Simulation summary

r²SCAN gives Ga substituting for Zn (site 3 of 3) in Mg2HgZn3S6 (Cm) (1 in 9) a lattice constant a of 14.65 Å, a lattice constant b of 3.948 Å, a lattice constant c of 9.407 Å, a mean distance from the doped site to its 4 nearest neighbours of 2.401 Å and a change in volume per atom of 1.211 %. r²SCAN gives LiSrP (P$\bar{6}$m2, No. 187) a lattice constant a of 4.284 Å and a lattice constant c of 4.249 Å. r²SCAN gives Al replacing Ga (Al$_{Ga}$) in Y$_{4}$GaTeSe$_{2}$ (P2/m, No. 10) (1 out of 4) a lattice constant a of 7.270 Å, a lattice constant b of 4.119 Å, a lattice constant c of 7.364 Å, a mean distance from the doped site to its 6 nearest neighbours of 2.941 Å and a change in volume per atom of 0.267 %. r²SCAN gives Ta7Mo5 (Cmmm) a lattice constant a of 6.490 Å, a lattice constant b of 19.45 Å and a lattice constant c of 3.213 Å. r²SCAN predicts that K$_{2}$PdF$_{6}$ (P$\bar{3}$m1, No. 164) has a lattice constant a of 5.709 Å and a lattice constant c of 4.616 Å. Measurements on K2PdF6 (P-3m1) find a = 5.717, c = 4.667 Å (diffraction). r²SCAN gives MgMnBi$_{2}$S$_{4}$Cl$_{2}$ (C2/m, No. 12) (remark: not the ground state) a lattice constant a of 12.53 Å, a lattice constant b of 3.864 Å and a lattice constant c of 9.465 Å. PBEsol gives Te replacing Mg (Te$_{Mg}$) in Mg$_{2}$C (Fm$\bar{3}$m, No. 225) (1 out of 32) a lattice constant a of 5.498 Å and a change in volume per atom of 4.185 %. PBEsol gives Pd replacing Au (Pd$_{Au}$) (site 1 of 2) in AuIn$_{2}$ (P31m, No. 157) (1 out of 9) a lattice constant a of 7.611 Å, a lattice constant c of 3.889 Å, a mean distance from the doped site to its 9 nearest neighbours of 2.836 Å and a change in volume per atom of -1.094 %. r²SCAN gives Br replacing Se (Br$_{Se}$) in Ca$_{4}$N$_{2}$Se (Cmcm, No. 63) (1 out of 4) a lattice constant a of 3.729 Å, a lattice constant b of 12.25 Å, a lattice constant c of 12.28 Å, a mean distance from the doped site to its 8 nearest neighbours of 3.165 Å and a change in volume per atom of 0.933 %. HSE06 predicts that Cs2CuAuCl6 (I4/mmm) has a lattice constant a of 7.467 Å, a lattice constant c of 11.06 Å, a density of 3.980 g/cm³, a mean distance to the nearest neighbour of 2.555 Å and a shortest distance between two atoms of 2.143 Å. r²SCAN gives La$_{5}$GaAl$_{2}$ (I4/mcm, No. 140) a lattice constant a of 8.676 Å and a lattice constant c of 12.78 Å. r²SCAN gives MoPt$_{2}$ (Immm, No. 71) a lattice constant a of 2.763 Å, a lattice constant b of 3.959 Å, a lattice constant c of 8.313 Å, a density of 17.76 g/cm³, a mean distance to the nearest neighbour of 2.732 Å and a shortest distance between two atoms of 2.717 Å. Measurements on it find a = 2.765, b = 3.938, c = 8.296 Å (diffraction, on the paper's own axes). r2SCAN+rVV10 gives S replacing Se (S$_{Se}$) (site 1 of 4) in ZrSn$_{3}$Se$_{8}$ (P$\bar{1}$, No. 2) (1 out of 16) a lattice constant a of 3.801 Å, a lattice constant b of 6.631 Å, a lattice constant c of 12.96 Å, a mean distance from the doped site to its 3 nearest neighbours of 2.592 Å and a change in volume per atom of -0.603 %. r²SCAN predicts that S replacing O (S$_{O}$) in α-AgAlO$_{2}$ (1 out of 26) has a lattice constant a of 2.900 Å, a lattice constant c of 18.60 Å, a mean distance from the doped site to its 4 nearest neighbours of 2.259 Å and a change in volume per atom of 2.552 %. PBEsol gives Y replacing Ba (Y$_{Ba}$) in BaPtGaSn$_{2}$ (I4mm, No. 107) (1 out of 5) a lattice constant a of 4.709 Å, a lattice constant c of 10.84 Å, a mean distance from the doped site to its 17 nearest neighbours of 3.561 Å and a change in volume per atom of -2.152 %. r²SCAN predicts that zinc-blende ZnPo has a lattice constant a of 6.325 Å. In experiments on it, a = 6.309 Å (sphalerite, 298 K). HSE06 gives CsVN2 (I41/amd) a lattice constant a of 5.855 Å, a lattice constant c of 8.278 Å, a density of 4.959 g/cm³, a mean distance to the nearest neighbour of 2.202 Å and a mean distance from Cs to its 20 nearest neighbours of 3.494 Å. r²SCAN gives Cd replacing Sb (Cd$_{Sb}$) (next to 2 Se and 4 Te) in Ge$_{2}$Sb$_{2}$SeTe$_{4}$ (Cm, No. 8) (1 out of 8) a lattice constant a of 13.44 Å, a lattice constant b of 5.975 Å, a lattice constant c of 9.430 Å, a mean distance from the doped site to its 6 nearest neighbours of 3.062 Å and a change in volume per atom of -0.125 %. r²SCAN predicts that Al replacing Sn (Al$_{Sn}$) (next to 4 Ag and 8 Cu) in Ag$_{3}$Cu$_{3}$Sn$_{2}$ (P4mm, No. 99) (1 out of 8) has a lattice constant a of 4.110 Å, a lattice constant c of 7.700 Å, a mean distance from the doped site to its 12 nearest neighbours of 2.726 Å and a change in volume per atom of -1.620 %. r²SCAN gives Hf$_{4}$Zr$_{3}$N$_{8}$ (C2/m, No. 12) a lattice constant a of 9.058 Å, a lattice constant b of 9.059 Å and a lattice constant c of 6.398 Å. HSE06 gives CaMgGe (Pnma) a lattice constant a of 7.515 Å, a lattice constant b of 4.452 Å, a lattice constant c of 8.360 Å, a density of 3.254 g/cm³, a mean distance to the nearest neighbour of 2.874 Å and a shortest distance between two atoms of 2.759 Å. In the lab, it shows b = 4.42, c = 8.34 Å (on the paper's own axes). HSE06+D3 gives Cl substituting for Ag in AgC4N3 (Ima2) (1 in 4) a lattice constant a of 7.817 Å, a lattice constant b of 10.24 Å, a lattice constant c of 6.481 Å, a mean distance from the doped site to its 3 nearest neighbours of 2.268 Å and a change in volume per atom of 0.733 %. PBEsol gives HfV$_{3}$Ga$_{2}$N$_{2}$ (P3m1, No. 156) a lattice constant a of 2.979 Å and a lattice constant c of 12.84 Å. r²SCAN gives Pd$_{8}$Cu (I4/mmm, No. 139) a lattice constant a of 8.232 Å, a lattice constant c of 3.873 Å, a density of 11.58 g/cm³, a mean distance to the nearest neighbour of 2.702 Å and a shortest distance between two atoms of 2.686 Å. r²SCAN predicts that PtB (R$\bar{3}$m, No. 166) has a lattice constant a of 3.076 Å and a lattice constant c of 17.03 Å. PBEsol gives InCr$_{4}$CoSe$_{8}$ (I$\bar{4}$m2, No. 119) a lattice constant a of 7.379 Å and a lattice constant c of 10.44 Å. r²SCAN predicts that Te replacing Sn (Te$_{Sn}$) in Sr$_{3}$Sn$_{2}$O$_{7}$ (Cmcm, No. 63) (1 out of 4) has a lattice constant a of 20.69 Å, a lattice constant b of 5.883 Å, a lattice constant c of 5.780 Å, a mean distance from the doped site to its 6 nearest neighbours of 2.137 Å and a change in volume per atom of 3.220 %. r²SCAN gives Cl replacing Se (Cl$_{Se}$) (next to 1 Ag and 3 Pt) in Pt$_{2}$AgSe$_{4}$ (P2/m, No. 10) (1 out of 16) a lattice constant a of 6.566 Å, a lattice constant b of 7.501 Å, a lattice constant c of 7.161 Å, a mean distance from the doped site to its 4 nearest neighbours of 2.610 Å and a change in volume per atom of 0.191 %. HSE06 predicts that Br replacing O (Br$_{O}$) (3-fold site) in HfNb$_{3}$O$_{6}$ (R$\bar{3}$, No. 148) (1 out of 24) has a lattice constant a of 8.195 Å, a lattice constant c of 14.58 Å, a mean distance from the doped site to its 3 nearest neighbours of 2.639 Å and a change in volume per atom of 2.159 %. r2SCAN+D3(BJ) gives Sr replacing Na (Sr$_{Na}$) in Na$_{2}$H$_{6}$PtO$_{6}$ (P$\bar{3}$, No. 147) (25% Sr doping) a lattice constant a of 5.892 Å, a lattice constant c of 4.574 Å, a mean distance from the doped site to its 6 nearest neighbours of 2.461 Å and a change in volume per atom of 5.402 %. r²SCAN gives N substituting for C (next to 2 Ta and 4 Ti) in Ti2TaNbC4 (Pmmm) (1 in 16) a lattice constant a of 3.115 Å, a lattice constant b of 4.392 Å, a lattice constant c of 6.234 Å, a mean distance from the doped site to its 6 nearest neighbours of 2.226 Å and a change in volume per atom of -0.313 %. r²SCAN predicts that Pb replacing Al (Pb$_{Al}$) in A15 Mo$_{3}$Al (Pm$\bar{3}$n, No. 223) (1 out of 8) has a lattice constant a of 4.974 Å, a mean distance from the doped site to its 12 nearest neighbours of 2.851 Å and a change in volume per atom of 1.744 %.